At the rVV10 level, trigonal TaPtSSe$_{3}$ [P3m1] shows a mean atomic volume of 22.4 Å^3/atom.
According to PBEsol+SOC, monoclinic Lu$_{2}$Mo$_{2}$C$_{3}$ [C2/m] (+1.5% biaxial strain parallel to (001), zero out-of-plane strain) has an electronic DOS in a window of about ±0.2 eV centered on the Fermi energy of 0.331 states/eV per atom.
At the HSE06 hybrid DFT level, trigonal Hg$_{3}$Zn$_{3}$S$_{4}$Se$_{2}$ [P3m1] shows a mean atomic volume of 24.0 Å^3/atom.
According to HSE06+D3, C6FI2N3O6 [C2] (at 1 GPa) has a calculated E$_{gap}$ of 2.90 eV.
In the lab, AgInTe2 (chalcopyrite, I-42d) shows a bulk modulus of 29.6 GPa. According to MACE-MPA-0 (machine-learned potential), AgInTe2 [Amm2] has a bulk modulus K of 33 GPa.
According to r2SCAN meta-GGA, monoclinic Zr$_{4}$HfAlN$_{6}$ [C2/m] has an electronic DOS in a window of about ±0.4 eV centered on the Fermi energy of 0.254 states/eV per atom, a Hill-averaged shear modulus G$_{H}$ of 102.5 GPa, a Young's modulus (Voigt–Reuss–Hill average) of 254.1 GPa, a Poisson's ratio (Hill) of 0.239, a v$_{L}$ (polycrystal) of 6.515 km s⁻¹ and a transverse wave speed c$_{T}$ in a polycrystalline solid of 3.815 km s⁻¹.
According to PET-OMAD-S+D3(BJ) (machine-learned potential), orthorhombic ordered K$_{0.2}$Na$_{0.8}$Cl [Immm] has a Hill-averaged shear modulus G$_{H}$ of 15.31 GPa, a Young's modulus (Voigt–Reuss–Hill average) of 38.58 GPa, a Poisson's ratio (Hill) of 0.260, a v$_{L}$ (polycrystal) of 4.557 km s⁻¹, a transverse wave speed c$_{T}$ in a polycrystalline solid of 2.596 km s⁻¹ and a θ$_{D}$ from the mean sound velocity of 304.1 K.
At the r2SCAN meta-GGA level, orthorhombic SrYAuS$_{3}$ [Cmcm] (remark: without LO-TO splitting) shows a highest phonon wavenumber at q = 0 (without LO–TO splitting) of 306 1/cm.
At the DFT (PBEsol) level, Fe5Ge [P-3m1] (+1% biaxial strain in the (11-20) plane) shows an a-axis lattice constant of 3.999 Å, a unit-cell edge length c of 4.926 Å, a density ρ of 8.635 g/cc, an average nearest-neighbor distance ⟨d$_{NN}$⟩ of 2.425 Å, a shortest Fe–neighbor distance in the first coordination shell of 2.418 Å and a longest Fe bond length in the first coordination shell of 2.895 Å.
According to PBEsol+DMFT, monoclinic Hf$_{4}$PdPtNi$_{2}$Si$_{4}$ [Pm] has a largest lasting magnetic moment of any d shell in the paramagnetic regime of 0.027 μB and an instantaneous d-shell moment (maximum over sites) of 1.022 μB.
According to HSE06 hybrid DFT, monoclinic PbSn$_{2}$ZnS$_{4}$ [P2/m] has a calculated E$_{gap}$ of 0.00 eV.
At the rVV10 level, C6H22N2O6P2 [P21/c] (remark: doubtful) shows a hole conductivity effective mass (directional harmonic mean) of 5.916 m0.
Experiment gives unstrained U3Sb4 (I-43d) a volume of 26.87 Å³/atom (diffraction). According to PET-OMat-S+D3(BJ) (machine-learned potential), cubic U$_{3}$Sb$_{4}$ [I$\bar{4}$3d] (+0.8% equibiaxial strain in (111)) has a mean atomic volume of 25.9 Å^3/atom.
At the HSE06 hybrid DFT level, H-type La2Si2O7 [P-1] (-1.5% uniaxial strain along [010]) shows a calculated lowest direct bandgap of 6.909 eV.
According to SevenNet-l3i5 (machine-learned potential), orthorhombic Ag$_{2}$SbGaSe$_{4}$ [Ama2] has a highest zone-center phonon frequency of the computed cell of 259.1 1/cm and an energy relative to the I$\bar{4}$ ordering of 22.04 meV atom⁻¹.
According to r2SCAN meta-GGA, scheelite-type SmAsO$_{4}$ has a formation enthalpy of -2.44 eV atom⁻¹.
At the DFT (PBEsol) level, Pd2AuTl [P42/mmc] shows an electronic DOS in a window of about ±0.4 eV centered on the Fermi energy of 0.367 states/eV per atom.
At the HSE06 hybrid DFT level, tetragonal IrNi$_{6}$Ag [P4/mmm] shows a mean atomic volume of 12.3 Å^3/atom.
According to DFT (PBEsol), triclinic CrPtF$_{6}$ [P$\bar{1}$] (ferromagnetic) has a formation enthalpy of -1.83 eV atom⁻¹.
According to HSE06 hybrid DFT, cubic La$_{3}$Tl [Pm$\bar{3}$m] has a formation enthalpy of -0.31 eV atom⁻¹.
According to r2SCAN meta-GGA, hexagonal SrNiPdSi [P$\bar{6}$m2] has an electronic DOS in a window of about ±0.2 eV centered on the Fermi energy of 0.521 states/eV per atom.
According to vdW-DF, MnPtCu2 [P4/mmm] (at 10 GPa) has an electronic DOS in a window of about ±0.2 eV centered on the Fermi energy of 0.342 states/eV per atom, a mean Fermi velocity ⟨v$_{F}$⟩ of 4.999 10⁵ m/s, a spin polarisation near the Fermi level of -38.79 % and a maximum local spin moment of 3.887 μB.
At the DFT (PBEsol) level, monoclinic LaIn$_{2}$BiTe$_{4}$ [P2/m] shows a formation enthalpy of -0.58 eV atom⁻¹.
According to rev-vdW-DF2, monoclinic SnHfS$_{2}$Se$_{2}$ [C2/m] has an electronic DOS in a window of about ±0.2 eV centered on the Fermi energy of 0.232 states/eV per atom.